At the LDA level, NiAs-type CrTe (P63/mmc) (biaxial ε_∥ = -2.4%, (11-20) plane) shows a volume of 20.2 Å³/atom. When unstrained CrTe (P63/mmc) is measured, the volume is 21.31 Å³/atom (diffraction).

According to MACE-MPA-0+D3(BJ) (machine-learned potential), SnTiCaBaO6 (I-4) has a volume of 12.8 Å³/atom.